Simulation summary

- Al2In2AsSb3 (space group Imm2, No. 44): rSCAN electronic density of states near the Fermi level (within about 0.2 eV) 0.439 states/eV per atom
- low quartz (SiO2): GGA-PBEsol energy relative to the P6222 phase -9.96 meV per atom
- Al3Sc2YN6 (space group C2/m, No. 12), (001) plane strained biaxially by -1%: GGA-PBEsol longest Y–X distance (X = first-shell neighbor) 2.273 Å, ε_⊥ (normal to the (001) plane) 0.415 %
- NbScH2 (space group Pmmm, No. 47), uniaxial strain ε = +2.4% along [100]: GGA-PBEsol lowest zone-center optical phonon frequency (negative if imaginary) 137.0 1/cm
- NbTaAsP (space group Pmm2, No. 25), under biaxial strain of +1.5% in the (001) plane, other dimensions fixed: MACE-MPA-0 (machine-learned potential) total energy per atom referenced to zero strain 10.96 meV per atom, mean in-plane normal stress in the tension-positive convention 6.716 GPa
- hexagonal Cr2N: PET-OMat-S (machine-learned potential) ΔH_f -0.44 eV per atom [expt.: formation enthalpy -25.2 kcal/mol (298 K)]
- Ti2W (space group I4/mmm, No. 139), (001) plane strained biaxially by -1.5%: EAM (force field) (remark: doubtful: it relaxed to a cell whose proportions differ from the given one's by over 8%) total energy per atom referenced to zero strain 2.709 meV per atom, mean in-plane normal stress in the tension-positive convention -1.405 GPa
- layered NiLiO2, (0001) plane strained biaxially by -1.6%: PET-OMat-S (machine-learned potential) volume 8.5 A^3/atom
- MnSe2O6 (space group P21/c, No. 14), uniaxial strain ε = +1.5% along [001]: r²SCANh calculated bandgap energy 2.70 eV
- W3LiS6 (space group P-3m1, No. 164): PBE+D3(BJ) electronic density of states near the Fermi level (within about 0.2 eV) 0.483 states/eV per atom
- TiS2 (space group P-3m1), on the lattice of HfS2: HSEsol calculated lowest direct bandgap 1.019 eV
- ordered Ge0.25Si0.75O2 (space group C2, No. 5), (001) plane strained biaxially by -0.5%: GGA-PBE hole effective mass (harmonic mean over directions) 2.401 m0, total energy per atom referenced to zero strain 0.315 meV per atom, mean in-plane normal stress in the tension-positive convention -0.270 GPa
- Zn5CaO6 (space group R3, No. 146): GGA-PBEsol bulk elastic modulus 124 GPa
- ordered PtGe0.5Si0.5 (space group Pmn21, No. 31), under biaxial strain of +2% in the (010) plane, other dimensions fixed: GGA-PBE D(E_F) 0.247 states/eV per atom
- ZnAuLa2 (space group P4/mmm, No. 123), (001) plane strained biaxially by +2.4%: r²SCAN electronic density of states near the Fermi level (within about 0.2 eV) 0.872 states/eV per atom
- AuTe2I (space group Pmma, No. 51), uniaxial strain ε = -2.4% along [010]: GGA-PBEsol volume 29.7 A^3/atom [expt.: unstrained AuTe2I (Pmma): volume 30.24 Å³/atom (diffraction)]